{"formula": "InGaN2", "sg": "P3m1", "case": "-1.5% biaxial strain in the (11-20) plane", "xc": "DFT-PBEsol", "lattice strain Δd/d0 of the (11-20) planes [%]": 1.300}
{"formula": "WSSe", "case": "2D form, +1.5% biaxial strain in its plane", "xc": "hybrid DFT (HSE06)", "remark": "doubtful", "electron affinity (EA) [eV]": 4.10}
{"formula": "Sr2ZrVO6", "sg": "P4/mmm", "xc": "DFT-PBEsol", "net magnetic moment μ [μ_B/atom]": 0.09}
{"formula": "MoReS4", "sg": "P-3m1", "xc": "PET-MAD-S 1.6 (machine-learned potential)", "remark": "doubtful: it includes the strain energy of another functional's geometry", "formation energy [eV per atom]": -0.67}
{"formula": "In2SiGeO7", "sg": "Cm", "case": "-1.6% uniaxial strain along [001]", "xc": "DFT-PBEsol", "remark": "doubtful", "directional harmonic mean hole mass ⟨1/mh*⟩⁻¹ [m₀]": 1.654}
{"formula": "Zn4VN4", "sg": "P-43m", "xc": "LAK", "net magnetic moment μ [μ_B/atom]": 0.11}
{"formula": "BeIBr", "sg": "Ima2", "xc": "r2SCAN+D3(BJ)", "calculated minimum direct energy gap [eV]": 5.030}
{"formula": "rock-salt KF", "xc": "MS2", "calculated minimum direct energy gap [eV]": 6.659, "measured": "band gap = 10.8 eV (rock salt, mostly low-temperature values)"}
{"formula": "MnCoPdNi", "sg": "Pmmm", "case": "-1% biaxial strain in the (001) plane", "xc": "DFT-PBEsol", "density of electronic states g(E) within roughly 0.2 eV on either side of the Fermi level [states/eV per atom]": 1.302, "spin polarisation near the Fermi level [%]": -1.65, "maximum local spin moment [μ_B]": 3.058, "strain energy per atom [meV per atom]": 1.968, "mean in-plane stress σ∥ (positive = tensile) [GPa]": -2.350}
{"formula": "Ga6P5As", "sg": "C222", "xc": "SCAN", "remark": "doubtful", "electron effective mass [m₀]": 0.41}
{"formula": "VSn2NbTe8", "sg": "P2/m", "xc": "DFT-PBE", "density of electronic states g(E) within roughly 0.4 eV on either side of the Fermi level [states/eV per atom]": 0.660, "spin polarisation near the Fermi level [%]": 21.47, "maximum local spin moment [μ_B]": 2.282}
{"formula": "CsCl-type MgRh", "xc": "MACE-MPA-0 (machine-learned potential)", "bulk modulus B [GPa]": 107}
{"formula": "Pb2ZnSSe2", "sg": "Cm", "xc": "DFT (LDA)", "calculated minimum direct energy gap [eV]": 1.128}
{"formula": "MnCrGa2", "sg": "Fm-3m", "xc": "MACE-MPA-0 (machine-learned potential)", "volume [Å³/atom]": 14.2}
{"formula": "zinc-blende ZnS", "sg": "F-43m", "case": "-1% uniaxial strain along [110]", "xc": "DFT-PBE", "mass density [g/cm^3]": 4.027, "nearest-neighbor distance averaged over all atoms [angstrom]": 2.352, "minimum first-shell distance around S [angstrom]": 2.352, "longest S–neighbour distance in the first coordination sphere [angstrom]": 2.357, "mean transverse normal strain [%]": 0.286, "measured": "unstrained ZnS (sphalerite, F-43m): density = 4.09 g/cm³"}
{"formula": "Ag2MnSnS4", "sg": "I-42m", "case": "+2% biaxial strain in the (001) plane", "xc": "DFT-PBEsol", "volume [Å³/atom]": 22.8}
{"formula": "ScInN2", "sg": "R-3m", "case": "+1% biaxial strain in the (0001) plane", "xc": "PET-OMAD-S (machine-learned potential)", "volume [Å³/atom]": 12.0}
{"formula": "PtSe", "sg": "P42/m", "xc": "HSE03", "calculated bandgap energy [eV]": 0.78}
{"formula": "H2InFeO4", "sg": "Pm", "xc": "DFT-PBEsol", "remark": "doubtful", "directional harmonic mean hole mass ⟨1/mh*⟩⁻¹ [m₀]": 3.242}
{"formula": "PtNiGe2", "sg": "Pmc21", "xc": "DFT-PBE", "remark": "doubtful: it includes the strain energy of another functional's geometry", "formation energy [eV per atom]": -0.36}
{"formula": "InAs", "sg": "C2/m", "xc": "DFT-PBEsol", "volume [Å³/atom]": 21.9, "measured": "InAs (F-43m): volume = 27.79 Å³/atom (diffraction)"}
{"formula": "HfWO4", "sg": "P21", "xc": "DFT-PBEsol", "minimum first-shell distance around W [angstrom]": 2.002, "longest W–neighbour distance in the first coordination sphere [angstrom]": 2.138}
{"formula": "Hf2SnGeO8", "sg": "Cmm2", "xc": "WC", "volume [Å³/atom]": 11.8}
{"formula": "VO2(B)", "sg": "C2/m", "xc": "PET-OMat-S (machine-learned potential)", "volume [Å³/atom]": 12.0, "measured": "volume = 11.42 Å³/atom (diffraction)"}